DFT results

r2SCAN+rVV10 predicts that a neutral Se vacancy in Pb2SiSe4 (P21/c) has a change in net magnetic moment per vacancy of 0.00 μB.
DFT-r2SCAN predicts that Hf₃ZnN (Cmcm) has a B0 of 162 GPa.
DFT-r2SCAN predicts that HfTa₂B₄ (017) (Immm) has a vacuum work function of 4.20 eV.
r2SCAN+rVV10 gives alpha-gallium germanium telluride a B0 of 33 GPa.
DFT-r2SCAN gives ScMgAl (P6₃/mmc) an atomic volume of 20.1 Å³ per atom.
r2SCAN+rVV10 predicts that CaSnSe₂ (I4₁/amd) has a magnetic moment per atom of 0.00 μB per atom.
DFT (LDA) gives ZrBi (Cmcm) a B0 of 100 GPa.
DFT-r2SCAN gives Y₂AlGe₃ (201) (Pnma) a vacuum work function of 4.14 eV.
r2SCAN+rVV10 gives Li2TeCl6 (P-31m) a density ρ of 2.97 g/cm³, an E_hull (compound itself excluded from the hull) of 49 meV atom⁻¹ and a cohesive energy of 2.86 eV atom⁻¹.
DFT-r2SCAN predicts that TaNi3Pt4 (I4/mmm) has an rms Fermi velocity of 2.64 10⁵ m/s, an a-axis plasma frequency of 3.09 eV, a ħω_p,b of 3.09 eV and an ωp,c of 2.28 eV.
DFT-r2SCAN predicts that dilute-limit Ag incorporation in GaTi₃N₂ (P6₃/mmc) has a ΔH_sol(Ag) of 0.75 eV, an enthalpy of dissolution per Ag atom at saturation of 0.75 eV and a relaxation volume of the Ag solute of 3.7 Å³.
DFT-r2SCAN gives ordered Sn₀.₁Si₂.₉N₄ (Pm) a magnetic moment per atom of 0.00 μB per atom.
DFT-r2SCAN gives Ti₃PdAl₄ (P4/mmm) an E_f of -0.56 eV atom⁻¹.
RPBE predicts that the (20-21) surface of HfNi6Si4 (P-6m2) has a N adsorption energy (RPBE) of -0.51 eV.
DFT-HSE06 predicts that Cd4ZnTe5 (I-4) has a theoretical Eg (direct) of 1.69 eV. In the lab, Cd4ZnTe5 (alloy, F-43m) shows a band gap of 1.57 eV (300 K, optical transmission cut-on).
r2SCAN+rVV10 gives cubic cadmium(II) fluoride an atomic volume of 12.9 Å³ per atom. When it is measured, the volume is 13.03 Å³/atom (diffraction).